{"formula": "Ru4Ge3Sn", "sg": "R3", "xc": "PET-OMat-S (machine-learned potential)", "elastic constant C44 [GPa]": 62.17, "Poisson's ratio (Hill average)": 0.324, "longitudinal speed of sound in a polycrystal [km/s]": 4.915, "transverse speed of sound in a polycrystal [km/s]": 2.509, "elastic Debye temperature [K]": 336.4}
{"formula": "HgTiO₂Cl₂", "sg": "Pmm2, no. 25", "xc": "vdW-DF-cx", "remark": "doubtful", "hole mass (harmonic mean over directions) [m_e]": 1.404}
{"formula": "indium phosphide", "sg": "P6̄m2, no. 187", "xc": "PBEsol", "bulk modulus [GPa]": 74, "observed": "InP (cubic, F-43m): bulk modulus 71 GPa"}
{"formula": "defect chalcopyrite mercury gallium selenide", "case": "-3% biaxial strain in the (110) plane, other dimensions held", "xc": "PBEsol", "hole mass (harmonic mean over directions) [m_e]": 0.192, "energy relative to the unstrained cell [meV/atom]": 14.67, "mean in-plane stress, positive in tension [GPa]": -3.144}
{"formula": "ordered Sr₀.₅Ca₀.₅RuO₃", "sg": "Imm2, no. 44", "xc": "PBEsol", "energy of formation [eV/atom]": -1.87}
{"formula": "KGeAsCl₂", "sg": "P6̄m2, no. 187", "case": "at 1.5 GPa", "xc": "revPBE", "volume [Å³/atom]": 30.1}
{"formula": "Ag3CuPd2Sn2", "sg": "Pm", "xc": "PET-OMat-S (machine-learned potential)", "bulk modulus [GPa]": 101}
{"formula": "TiTa", "sg": "R3̄m, no. 166", "xc": "PBEsol", "volume [Å³/atom]": 17.5}
{"formula": "Li3As", "sg": "Fm-3m", "xc": "PBEsol", "density [g/cm³]": 2.779, "mean distance to the nearest neighbour [Å]": 2.648, "lattice constant a [Å]": 6.116, "mean distance from the As site to its 8 nearest neighbours [Å]": 2.648, "observed": "a = 6.214 Å (powder X-ray diffraction); Li3As (P63/mmc): density 2.45 g/cm³ (X-ray density)"}
{"formula": "MgCd₂Zn₃O₆", "sg": "C222, no. 21", "case": "+1% biaxial strain in the (010) plane", "xc": "PBEsol+D3", "mean electron mass [m_e]": 0.12}
{"formula": "B19 TiAu", "sg": "Pmma, no. 51", "xc": "EAM (force field)", "volume [Å³/atom]": 17.9, "observed": "TiAu (Pm-3m): volume 17.23 Å³/atom (diffraction)"}
{"formula": "Al₃B₃N₄P₂", "sg": "P3m1, no. 156", "xc": "LDA", "density of states within about 0.4 eV of the Fermi level [states/eV per atom]": 0.141}
{"formula": "Sr₃AsBi", "sg": "Pm3̄m, no. 221", "xc": "r2SCAN", "lattice constant a [Å]": 5.852, "density [g/cm³]": 4.531, "mean distance to the nearest neighbour [Å]": 3.168, "shortest distance from Sr to its first shell of neighbours [Å]": 2.926, "longest distance from Sr to its first shell of neighbours [Å]": 2.926}
{"formula": "CdI2", "case": "sheet", "xc": "r²SCAN+rVV10", "ionization energy [eV]": 6.60}
{"formula": "GaPSe₄", "sg": "I4̄, no. 82", "case": "-1.2% biaxial strain in the (001) plane", "xc": "RPBE", "volume [Å³/atom]": 30.1}
{"formula": "ordered Sc₀.₈In₀.₂N", "sg": "I4/mmm, no. 139", "xc": "mBJ", "remark": "doubtful", "hole mass (harmonic mean over directions) [m_e]": 0.429}
{"formula": "W4Ni3", "sg": "Fmm2", "xc": "PBE", "density [g/cm³]": 15.47, "mean distance to the nearest neighbour [Å]": 2.537, "lattice constant a [Å]": 3.381, "lattice constant b [Å]": 4.141, "lattice constant c [Å]": 27.94, "mean distance from the Ni site to its 14 nearest neighbours [Å]": 2.761}
{"formula": "TiMoH", "sg": "Cm", "case": "-0.8% biaxial strain in the (100) plane", "xc": "PBE", "lattice constant a [Å]": 4.850, "lattice constant b [Å]": 3.121, "lattice constant c [Å]": 4.539, "density [g/cm³]": 7.040, "mean distance to the nearest neighbour [Å]": 1.861, "shortest distance from Ti to its first shell of neighbours [Å]": 1.895}
{"formula": "ordered AlP₀.₅As₀.₅", "sg": "P3m1, no. 156", "case": "-2% biaxial strain in the (0001) plane", "xc": "LDA", "energy relative to the unstrained cell [meV/atom]": 9.799, "mean in-plane stress, positive in tension [GPa]": -3.803}
{"formula": "GaAlAsSb", "sg": "R3m", "xc": "PET-MAD-S 1.6 (machine-learned potential)", "bulk modulus [GPa]": 59}
{"formula": "SnTi2O6", "sg": "C222", "xc": "PBE", "volume [Å³/atom]": 21.4}
{"formula": "Fe₂Tl", "sg": "Cmmm, no. 65", "xc": "PET-OMat-S (machine-learned potential)", "remark": "not the ground state", "energy of formation [eV/atom]": 0.56}
{"formula": "Au₃In₄Sn₂", "sg": "P3m1, no. 156", "xc": "r2SCAN", "volume [Å³/atom]": 24.2}
{"formula": "Zr₂NbO₆", "sg": "P3̄m1, no. 164", "case": "+2% biaxial strain in the (0001) plane", "xc": "PBE", "remark": "doubtful", "energy relative to the unstrained cell [meV/atom]": 6.708}
{"formula": "HfZrSe6", "case": "sheet", "xc": "PBE", "remark": "doubtful", "electron affinity [eV]": 4.93}
{"formula": "Pt6GeSi2", "sg": "P-6", "case": "+1% uniaxial strain along [0001]", "xc": "PBEsol", "density of states within about 0.2 eV of the Fermi level [states/eV per atom]": 0.206, "energy relative to the unstrained cell [meV/atom]": 0.384, "uniaxial stress, positive in tension [GPa]": 0.899}
{"formula": "InTeI", "case": "sheet, +0.75% uniaxial strain along a shortest lattice vector", "xc": "HSE06@PBE", "ionization energy [eV]": 6.72}
{"formula": "SrB2VO6", "sg": "R-3", "xc": "r2SCAN", "largest spin moment on one atom [μB]": 1.020}
{"formula": "W₂MoN₃", "sg": "R32, no. 155", "case": "R32 order with 58% unlike pairs", "xc": "PBEsol", "calculated band gap [eV]": 0.00}
{"formula": "RuFe₂Pd", "sg": "P4/mmm, no. 123", "xc": "r²SCAN+rVV10", "remark": "doubtful", "calculated band gap [eV]": 0.00}
{"formula": "Cs2Pb2Br3I3", "sg": "Cmmm", "case": "+1.5% biaxial strain in the (010) plane", "xc": "PBE0@PBE", "calculated smallest direct gap [eV]": 2.664, "observed": "Cs2Pb2Br3I3 (alloy, Pnma): band gap 2.17 eV (film, 295 K, optical absorption)"}
{"formula": "CoAg2Cu", "sg": "R3m", "xc": "PBEsol", "density of states within about 0.2 eV of the Fermi level [states/eV per atom]": 0.791, "mean Fermi velocity [10⁵ m/s]": 3.933, "spin polarisation near the Fermi level [%]": -62.56, "largest spin moment on one atom [μB]": 1.845}